Calculated properties

| Compound | Symmetry | Case | Theory | Remark | Result | experiment |
|---|---|---|---|---|---|---|
| YPd4Cu2Si | R-3m | +1.5% biaxial strain in the (0001) plane, other dimensions held | r2SCAN | - | mean nearest-neighbor separation 2.544 Å; shortest center-to-vertex distance in the Si coordination polyhedron 2.318 Å; longest Si bond length in the first coordination shell 2.661 Å | - |
| CuAsTe | Pbcn, #60 | lattice fixed to that of CuAsSe | r2SCAN | - | mean nearest-neighbor separation 2.322 Å; average of the 4 shortest interatomic distances from the Te site 2.469 Å | - |
| Mg4HgPbSe4Te2 | Cm | +3% biaxial strain in the (010) plane | HSE06 | - | computed minimum vertical band gap 1.927 eV; energy relative to the unstrained structure 7.999 meV per atom; ⟨σ_∥⟩ (tension positive) 1.480 GPa | - |
| CaSrBa2Te4 | P2/m, #10 | - | r2SCAN | - | computed energy gap 1.93 eV | - |
| Au3W | Pmmn, #59 | uniaxial [010] strain of -0.75% | r2SCAN | - | density of states within about 0.2 eV of the Fermi energy 1.041 states/eV per atom; energy relative to the unstrained structure 0.378 meV per atom; stress along the uniaxial loading direction (positive for tension) -0.946 GPa | - |
| B2 YMg | Pm-3m, #221 | - | LDA | - | density of states within about 0.2 eV of the Fermi energy 1.200 states/eV per atom; average v_F 2.879 10⁵ m/s | - |
| CdPb3S2Se2 | R3m, #160 | biaxial ε_∥ = -1.5%, (11-20) plane | HSE06 | - | computed energy gap 0.98 eV | - |
| Mn2CuSe4 | Fd-3m, #227 | noncollinear tetrahedral spin configuration | PBEsol | - | maximum local spin moment 2.667 μB; energy relative to the ferromagnetically initialized state 19.57 meV per Mn atom | - |
| Co2RuW2Si4 | P3m1, #156 | - | HSE06 | - | computed energy gap 0.55 eV | - |
| Ir8Fe | I4/mmm, #139 | biaxial ε_∥ = +1%, (001) plane | r2SCAN | - | out-of-plane strain ε_⊥ for the (001) orientation -0.847 % | - |
| Pt2Nb | Fd-3m, #227 | - | PBEsol | - | volume 16.2 Å^3/atom | Pt2Nb (Immm): volume = 15.60 Å³/atom (diffraction) |
| Cd2HgSSe2 | Imm2, #44 | - | HSE06 | - | computed minimum vertical band gap 1.030 eV; VRH shear modulus G 17.00 GPa; Young's modulus (Voigt–Reuss–Hill average) 46.07 GPa; ν_H 0.355; longitudinal sound velocity v_l (polycrystalline) 3.526 km s⁻¹; aggregate shear-wave velocity V_S 1.670 km s⁻¹ | - |
| Ti2Br5I | Amm2, #38 | - | PBEsol+DMFT | - | largest paramagnetic-state d-shell local moment at long times 0.598 μB; largest equal-time local magnetic moment of any d shell 1.482 μB; quasi-particle mass in units of the bare band mass 1.697 | - |
| PtEu | Cmcm, #63 | - | PBEsol+SOC | - | maximum local spin moment 6.412 μB; maximum absolute local orbital moment 0.588 μB | - |
| IrMo3Ta4 | Pmmm, #47 | biaxial ε_∥ = +2.4%, (001) plane | r2SCAN | - | volume 16.9 Å^3/atom | - |
| BiHfMg2O6 | R3, #146 | biaxial ε_∥ = +1.2%, (0001) plane | LDA | - | density of states within about 0.2 eV of the Fermi energy 0.482 states/eV per atom | - |
| D022 InPd3 | - | - | PET-OMat-S (machine-learned potential) | - | VRH shear modulus G 44.45 GPa; Young's modulus (Voigt–Reuss–Hill average) 120.6 GPa; c11 186.0 GPa; c12 100.8 GPa; c13 129.8 GPa; c33 172.6 GPa | - |
| Ti3MoCo2Si3 | Amm2 | +1% biaxial strain in the (001) plane | MACE-MPA-0 (machine-learned potential) | - | volume 13.8 Å^3/atom | - |
| Ni4Pt | I4/m, #87 | biaxial ε_∥ = +2.4%, (001) plane | MACE-MPA-0 (machine-learned potential) | - | volume 12.2 Å^3/atom | - |
| Rh2O3(II)-type diiron trioxide | - | - | r²SCAN-L | - | net magnetic moment μ 1.92 μB per atom | Fe2O3 (γ): saturation moment per atom = 0.46 μB (0 K) |
| AlNbN | P4/nmm, #129 | - | BEEF-vdW | doubtful: the cell is unstable against strain in DFT | bulk modulus K 169 GPa | - |
| Mg3RuPd2Ge3 | P-62m | - | TM | doubtful: it includes the strain energy of another functional's geometry | formation energy from the elements -0.47 eV per atom | - |
| SnIn3Au3Co | Pmm2, #25 | AFM, alternating (001) planes | r2SCAN | - | density of states within about 0.4 eV of the Fermi energy 0.373 states/eV per atom; maximum local spin moment 1.574 μB | - |
| trigonal barium silicide | - | biaxial ε_∥ = -1.5%, (11-20) plane | r²SCAN+D3(BJ) | - | density of states within about 0.2 eV of the Fermi energy 0.305 states/eV per atom; average v_F 5.948 10⁵ m/s | - |